We ran DFT-r2SCAN on Ni2In-type Mg$_{2}$Sn and found that its atomic volume is 23.6 Å³/atom. Measurements on Mg2Sn (Fm-3m) find a volume of 25.73 Å³/atom (diffraction).
We ran DFT-PBEsol on Zn$_{2}$GeO$_{4}$ [I$\bar{4}$2m] (lattice parameters set to Zn$_{2}$SiO$_{4}$ values) and found that its wavenumber of the lowest-lying optical phonon at the Brillouin zone centre (negative if imaginary) is 134.4 cm⁻¹, its ⟨ε$_{∞}$⟩ is 3.740, its mean long-wavelength refractive index is 1.934 and its birefringence Δn (n$_{e}$ − n$_{o}$) is 0.005. Experiment gives unstrained Zn2GeO4 (hexagonal, R-3) a refractive index of 1.769 (at 589 nm, in the basal plane).
We ran DFT-HSE06 on Mg2AuRh [Fm-3m] (on the lattice of Mg2AuAg) and found that its DOS within ~0.2 eV of E$_{F}$ is 0.434 states/eV per atom and its average Fermi velocity is 6.925 10⁵ m/s.
When CdPbAsSb [Cc] is calculated with SevenNet-0 (machine-learned potential), the K$_{0}$ is 32 GPa.
We ran rVV10 on Sn2Ge2STe2Se [Pm] and found that its hole conductivity effective mass (directional harmonic mean) is 0.749 m₀, its arithmetic mean of the Voigt and Reuss shear moduli is 13.05 GPa, its isotropic Young's modulus in the Voigt–Reuss–Hill (VRH) scheme is 33.60 GPa, its highest Γ-point phonon frequency of the simulation cell is 235.7 cm⁻¹, its mixing energy relative to Sn$_{2}$Ge$_{2}$SSe$_{3}$ and Sn$_{2}$Ge$_{2}$STe$_{3}$ in the Pm structure is 16.73 meV atom⁻¹ and its isotropic Poisson ratio (VRH) is 0.287.
We ran DFT-r2SCAN on NbCoSi [F$\bar{4}$3m] and found that its hole conductivity effective mass (directional harmonic mean) is 0.553 m₀.
When KPt$_{2}$Se$_{3}$ [R$\bar{3}$m] is calculated with Hartree-Fock (remark: doubtful: it relaxed to a cell whose proportions differ from the given one's by over 8%), the calculated bandgap energy is 7.52 eV.
When Ag$_{2}$CoAl$_{3}$ [P4/mmm] is calculated with HISS, the calculated bandgap energy is 0.00 eV.
When Na2AlGaTe4 [I-42m] is calculated with vdW-DF-C09, the wavenumber of the lowest-lying optical phonon at the Brillouin zone centre (negative if imaginary) is 69.17 cm⁻¹.
When Sr$_{2}$EuAl [P4mm] is calculated with DFT-HSE06, the wavenumber of the lowest-lying optical phonon at the Brillouin zone centre (negative if imaginary) is 53.01 cm⁻¹.
We ran r2SCANh on PtHgS$_{2}$ [P3m1] and found that its atomic volume is 24.2 Å³/atom.
We ran SG4 on Y$_{2}$ZnGa [Immm] and found that its atomic volume is 21.9 Å³/atom.